Within HSE06@PBE, a neutral N vacancy (site 1 of 2) in orthorhombic MgSiN2 (space group Pna21) (32-atom cell) is found to have a calculated largest E$_g$ near the Fermi energy of 1.833 eV, a calculated HOMO-LUMO energy gap ΔE$_{HL}$ of 1.231 eV, a total spin magnetic moment of the cell of 1 μ_B and a largest local magnetic moment (spin contribution) of 0.142 μ_B. Experiment gives undoped MgSiN2 (wurtzite-type superstructure, orthorhombic, Pna21) a band gap of 5.6 eV (powder, X-ray absorption and emission spectroscopy).
A (11$\bar{2}$0)-oriented film of SrPbCl$_4$ (parent-cubic {110} orientation, thickness of about 8 Å, with replacement of the outermost lead by calcium) was studied in PBE0@PBE, where its calculated bandgap equals 6.0 eV.
Within DFT (PBE), InGa$_2$Sb$_3$ (space group #44) is found to have an E$_f$ of -0.1 eV atom⁻¹.
an ordered Mg$_{0.8}$Zn$_{0.2}$O(110) slab (space group #87) (slab thickness = 14.2 Å) was studied in DFT (PBEsol), where its surface energy γ equals 1.7 J m⁻².
A nanosheet of NbSSe (space group #186) (1L nanosheet) was studied in DFT (LDA), where its average DOS within approximately ±0.2 eV of the Fermi level equals 0.908 states/eV per atom.
A nanosheet of WSSe (space group #156) (3 monolayers) was studied in HSE06@PBE, where its calculated bandgap equals 0.9 eV. Experimentally, WSSe (P3m1) has an optical gap of 1.89 eV (film, 1 layer, 4 K, reflectance contrast and photoluminescence).
A neutral Ge vacancy (V$_{Ge}$) in ordered W$_{0.5}$Mo$_{0.5}$Ge$_{0.5}$Si$_{1.5}$ (space group #38) (36-site supercell) was studied in DFT (PBE), where its average DOS within approximately ±0.4 eV of the Fermi level equals 0.305 states/eV per atom.
Within DFT (PBE), O-site P (P$_{O}$) in rutile TiO$_2$ (space group #136) (sublattice concentration 1/16) is found to have a calculated largest E$_g$ near the Fermi energy of 0.625 eV and a calculated HOMO-LUMO energy gap ΔE$_{HL}$ of 0.625 eV. Measurements on undoped TiO2 (rutile, P42/mnm) find a band gap of 3.02 eV.
Within DFT (r2SCAN), the (100) surface of Ag2InGaSe4 (space group I-4) (9.0 Å film) is found to have a surface energy γ of 0.6 J m⁻².
Within DFT (LDA), I substituting for Te in SnPbTe2 (space group R-3m) (1 in 14) is found to have a calculated HOMO-LUMO energy gap ΔE$_{HL}$ of 0.000 eV.
a wurtzite AlP(11$\bar{2}$0) slab (space group #186) (slab thickness = 9.7 Å) was studied in PBE0@PBE, where its electron affinity equals 3.4 eV.
Within WC, AuCuSn$_2$ (space group #58) is found to have an average DOS within approximately ±0.2 eV of the Fermi level of 0.310 states/eV per atom.
A nanosheet of rucklidgeite (PbBi$_2$Te$_4$) (1L nanosheet) was studied in optB88-vdW, where its valence band maximum below the vacuum level equals 5.7 eV.
The (100) surface of HfTiO4 (space group C2/m) (6.1 Å film) was studied in B3LYP, where its calculated bandgap equals 3.8 eV. When HfTiO4 (orthorhombic, Pbcn) is measured, the optical gap is 3.42 eV (film, annealed, indirect allowed transition, XPS Hf:Ti 0.38:0.62, optical absorption).
a Ba$_2$HF$_3$(11$\bar{2}$0) slab (space group #160) (slab thickness = 8.7 Å) was studied in PBE0@PBE, where its valence band maximum below the vacuum level equals 5.3 eV.
O-site P (P$_{O}$) (site 2 of 3) in CaMg$_4$O$_5$ (space group #166) (6.67% P-doped) was studied in B3LYP, where its calculated largest E$_g$ near the Fermi energy equals 3.187 eV, its calculated HOMO-LUMO energy gap ΔE$_{HL}$ equals 0.000 eV, its total spin magnetic moment of the cell equals 1 μ_B and its largest local magnetic moment (spin contribution) equals 0.339 μ_B.
Within DFT (LDA), SbGaSe2Te (space group R3m) is found to have a density of states at the Fermi energy of 0.159 states/eV per atom.
Within PET-OMat-S (machine-learned potential), a Sb atom occupying a S lattice site (site 4 of 6) in PdTiMoS₆ (space group Cm) (substituted fraction x = 1/18) (remark: doubtful: it includes the strain energy of another functional's geometry) is found to have a substitutional energy of 0.9 eV.
Within DFT (PBEsol), a nanosheet of ordered WSe$_{0.25}$S$_{1.75}$ is found to have a cell length a of 6.320 Å and a thickness between the outermost atoms of 3.296 Å.
Within PBE+rVV10L, a B20 CoGe(001) slab (slab thickness = 4.6 Å) is found to have a work function Φ of 4.6 eV.
Within SevenNet-l3i5 (machine-learned potential), CaCdS$_2$O$_8$ (space group #38) is found to have a frequency of the lowest Γ-point optical mode (negative values denote imaginary frequencies) of 51.63 cm^-1.
Ni2GeSi (space group Pmn21) was studied in DFT (PBE), where its cell length a equals 3.393 Å, its unit-cell parameter b equals 5.331 Å, its c equals 5.737 Å, its crystal density equals 6.978 g/cm³, its mean NN distance equals 2.322 Å and its shortest interatomic distance d$_{min}$ equals 2.279 Å.
C-site B (B$_{C}$) (site 4 of 6) in NbSi$_5$C$_6$ (space group #156) (sublattice concentration 1/24) was studied in MACE-MPA-0 (machine-learned potential), where its substitutional energy equals 1.7 eV.
A neutral Hf vacancy in Ti2HfCN2 (space group P-3m1) (24-atom cell) was studied in LAK, where its average DOS within approximately ±0.4 eV of the Fermi level equals 0.205 states/eV per atom.